Calculated properties

When Pd2InGaSn2 [No. 115] is calculated with AM05, the mean atomic volume is 21 Å³/atom.
When Ag3AuS2 [R32] is calculated with PET-OMat-S (machine-learned potential), the mean atomic volume is 25 Å³/atom. Measurements on Ag3AuS2 (P4132) find a volume of 19.13 Å³/atom (diffraction).
When Ca3SnSe4 [P4/mmm] is calculated with AM05, the mean atomic volume is 26 Å³/atom.
We ran WC on CaHOF [No. 160] and found that its mean atomic volume is 13 Å³/atom.
When K2Na2OSe [No. 99] (-0.8% biaxial strain in the (100) plane) is calculated with vdW-DF-cx, the mean atomic volume is 22 Å³/atom.
When Na2LiAg3C6 [No. 155] (+0.75% uniaxial strain along [11-20]) is calculated with PBEsol+D3, the mean atomic volume is 19 Å³/atom.
We ran LDA on NbRhCo2Ni2 [No. 44] (remark: doubtful) and found that its mean atomic volume is 11 Å³/atom.
When K6O2Te [P-31m] is calculated with r2SCAN, the mean atomic volume is 34 Å³/atom.
We ran vdW-DF2 on indium nitride [No. 216] and found that its mean atomic volume is 17 Å³/atom. Experiment gives InN (P63mc) a volume of 15.39 Å³/atom (diffraction).
We ran r2SCAN on Al2InGaNSb3 [No. 38] and found that its mean atomic volume is 28 Å³/atom.
When filled beta-cristobalite-type CsTaN2 is calculated with PBEsol, the mean atomic volume is 22 Å³/atom.
When CaIrO3-type magnesium metasilicate (-1% uniaxial strain along [010]) is calculated with PBEsol, the mean atomic volume is 8 Å³/atom. In experiments on unstrained MgSiO3 (Pbca), the volume is 10.43 Å³/atom (diffraction).